DFT results

r2SCAN+U+rVV10 predicts that NiInCl3 in P63/mmc has a formation energy from the elements of -0.98 eV/atom. r2SCAN+D4 gives GeAs (germanium monoarsenide) in P3m1 a calculated E_g of 0.00 eV. As measured, GeAs (monoclinic layered, C2/m) has a band gap of 0.8 eV (single crystal, 77 K, scanning tunnelling spectroscopy). r2SCAN+rVV10 gives VOF3 (vanadium trifluoride oxide) in I-4 a calculated min. direct gap of 3.52 eV. DFT (r2SCAN) predicts that Sn2HfBa3O9 in P-3m1 has a high-frequency dielectric constant ε_∞ (r2SCAN) of 4.23. hybrid DFT (HSE06) predicts that Na2TiO3 in Cmc21 has a mean atomic volume of 14.7 Å³ per atom. DFT (r2SCAN) predicts that CsRb2UF7 in P4/mbm (remark: the magnetic order is undecided) has a magnetic moment per atom of 0.18 Bohr magnetons per atom. r2SCAN+rVV10 gives SbTe2 in C2/m a mean atomic volume of 33.3 Å³ per atom. DFT (r2SCAN) gives CsNbB2O6 in Pmn21 a mean atomic volume of 14.8 Å³ per atom. In the lab, CsNbB2O6 (Pmn21) shows a volume of 14.58 Å³/atom (diffraction).